First-principles data

HSE06+SOC predicts that electrons as charge carriers in stannite-type HgCu₂SiTe₄ has a Seebeck coefficient at 900 K (doping 1e+18 per cm³) of -365 μV/K, a Seebeck coefficient at 900 K (doping 1e+19 per cm³) of -309 μV/K and a Seebeck coefficient at 900 K (doping 1e+20 per cm³) of -141 μV/K.
r2SCAN+rVV10 predicts that β-hafnium nitride bromide (space group R-3m, no. 166) (300 K) has a median speed (heat carriers along the worst direction) of 1.4 km/s and a median lifetime (heat carriers along the worst direction) of 100 ps.
DFT-r2SCAN gives Ca₃UO₆ (tricalcium uranate) (space group R-3, no. 148) a rms displacement along one axis at 298 K (Ca) of 0.079 Å, a rms displacement along one axis at 298 K (U) of 0.062 Å and a rms displacement along one axis at 298 K (O) of 0.089 Å.
DFT-r2SCAN predicts that zircon terbium vanadate (300 K) has a frequency below which heat is carried in 100 nm grains (50%) of 75 cm-1 and a frequency below which heat is carried in 100 nm grains (90%) of 283 cm-1.
DFT-r2SCAN predicts that UScS₃ (space group Cmcm, no. 63) has a volume of 21.2 Å³ per atom.
r2SCAN+SOC predicts that holes in AgMgF3 (space group R-3c) (remark: The holes are so heavy that they may hop rather than move in bands, which the calculation assumes) has a highest power factor over relaxation time (300 K) of 24 ×10¹⁰ W/(m K² s), a highest power factor over relaxation time (600 K) of 24 ×10¹⁰ W/(m K² s) and a highest power factor over relaxation time (900 K) of 22 ×10¹⁰ W/(m K² s).
r2SCAN+SOC gives electrons as charge carriers in Mo₂Ho₂C₃ (space group C2/m, no. 12) (remark: The undoped crystal's own electrons and holes change the coefficient by 10 μV/K or more up to 10²¹ per cm³ at 300 K, up to 10²¹ at 600 K and up to 10²¹ at 900 K, and the second set's often at heavier doping and lower temperature too. Those values hang on the overlap, and on giving electrons and holes the same relaxation time. r2SCAN can close a real gap) a Seebeck coefficient at 600 K (doping 1e+18 per cm³) of -15 μV/K, a Seebeck coefficient at 600 K (doping 1e+19 per cm³) of -15 μV/K, a Seebeck coefficient at 600 K (doping 1e+20 per cm³) of -15 μV/K and a Seebeck coefficient at 600 K (doping 1e+21 per cm³) of -18 μV/K.
DFT-r2SCAN gives orthorhombic-I ZrO2 (space group Pbca) (remark: without LO-TO splitting) a highest zone-center phonon frequency of 786 cm⁻¹. In the lab, ZrO2 (monoclinic, P21/c) shows a highest zone-centre phonon of 753 cm⁻¹ (powder, Raman spectroscopy).
DFT-r2SCAN predicts that AuIn2 (space group Fm-3m) has a rms displacement along one axis at 0 K (Au) of 0.037 Å and a rms displacement along one axis at 0 K (In) of 0.042 Å.
HSE06+SOC gives luzonite (Cu₃AsS₄) a undoped carriers of each sign (600 K) of 8.1e+16 per cm³ and a undoped carriers of each sign (900 K) of 1.8e+18 per cm³.
DFT-r2SCAN gives Sn₂Sc (space group I4₁/amd, no. 141) a plasma energy (a) of 4.9 eV and a plasma energy (c) of 2.9 eV.
DFT-r2SCAN predicts that epsilon-zinc hydroxide has a nearest neighbours (O–H) of 0.98 Å and a nearest neighbours (Zn–O) of 1.94 Å.
HSE06+SOC gives holes in InP4N7 (space group Pmn21) a Seebeck coefficient at 600 K (doping 1e+18 per cm³) of 736 μV/K, a Seebeck coefficient at 600 K (doping 1e+19 per cm³) of 537 μV/K, a Seebeck coefficient at 600 K (doping 1e+20 per cm³) of 340 μV/K and a Seebeck coefficient at 600 K (doping 1e+21 per cm³) of 152 μV/K.
r2SCAN+SOC predicts that p-type conduction in Sr₃BN₃ (space group P4/mmm, no. 123) (remark: The undoped crystal's own electrons and holes change the coefficient by 10 μV/K or more up to 10¹⁸ per cm³ at 900 K, and the second set's often at heavier doping and lower temperature too. Those values hang on the gap, and on giving electrons and holes the same relaxation time. r2SCAN usually makes a gap too narrow. HSE06 gives these bands a gap of 1.30 eV) has a Seebeck coefficient at 600 K (doping 1e+18 per cm³) of 648 μV/K, a Seebeck coefficient at 600 K (doping 1e+19 per cm³) of 451 μV/K, a Seebeck coefficient at 600 K (doping 1e+20 per cm³) of 256 μV/K and a Seebeck coefficient at 600 K (doping 1e+21 per cm³) of 79 μV/K.
r2SCAN+U gives IrCoBiO₆ (space group P4₂nm, no. 102) a volume of 11.8 Å³ per atom.
r2SCAN+rVV10 gives CdCaBaSb₂ (space group Cmc2₁, no. 36) (remark: without LO-TO splitting) a highest zone-center phonon frequency of 219 cm⁻¹.